Computed values

formula & symmetry & case & method & result & observed \\
\hline
V$_2$Pd & Cmcm, #63 & - & PET-OMAD-S (machine-learned potential) & polycrystalline transverse sound velocity 2.685 km/s; θ$_D$ from the mean sound velocity 378.7 K & - \\
chalcopyrite CdSiAs$_2$ & - & -2.25% (100) biaxial strain & TASK & direction-averaged hole mass m$_h$ (harmonic mean) 0.218 m_0 & - \\
Hf$_2$NbTe$_6$ & P-31c, #163 & - & rev-vdW-DF2 & E$_f$ -0.7 eV per atom & - \\
Mg2Pb2SbPAs2 & P1 & - & hybrid DFT (HSE06) & calculated band-gap energy 0.3 eV & - \\
Ti$_2$InGe & P4/mmm, #123 & - & DFT-PBEsol & E$_f$ -0.4 eV per atom & - \\
PtNi$_3$Cu$_2$ & P-3m1, #164 & - & DFT (r2SCAN) & cell volume per atom 12 A^3/atom & - \\
Ta$_2$MnCuPt$_{12}$ & I4/mmm, #139 & -0.5% (001) biaxial strain & DFT-PBEsol & magnetic moment 0.3 μB per atom & - \\
UCdO$_4$ & Cmmm, #65 & [001] axis strained uniaxially by +0.8% & DFT-PBEsol & cell volume per atom 14 A^3/atom & unstrained UCdO4 (Cmmm): volume 14.09 Å³/atom (diffraction) \\
Zr$_3$RuZn$_2$ & I4/mmm, #139 & I4/mmm-ordered, unlike-pair fraction 56% & MACE-MPA-0 (machine-learned potential) & E$_f$ -0.4 eV per atom & - \\
BaCaTa$_2$O$_6$ & P4/mmm, #123 & same cell size and shape as BaSrTa$_2$O$_6$ & DFT-PBEsol & calculated band-gap energy 0.0 eV & - \\
SrCa4Mg & P4/mmm & - & DFT-PBEsol & unit cell dimension a 4.009 Å; lattice parameter c 14.59 Å; density ρ 1.928 g/cm3; average distance from each atom to its closest neighbor 3.644 Å & - \\
Ti$_5$NbNi$_6$ & Immm, #71 & - & hybrid DFT (HSE06) & E$_f$ -0.3 eV per atom & - \\
ScPb$_2$VO$_6$ & P4/mmm, #123 & - & DFT (r2SCAN) & DOS near E$_F$ (about ±0.2 eV) 0.033 states/eV per atom & - \\
NaMnAsO4 & I-4 & spins up-up-down & hybrid DFT (HSE06) & magnetic moment 0.2 μB per atom & - \\
LiAgBi$_2$Se$_4$ & P2/m, #10 & - & r2SCAN0 & calculated band-gap energy 1.6 eV & - \\
Sb$_5$BP$_6$ & C2/m, #12 & - & AM05 & cell volume per atom 21 A^3/atom & - \\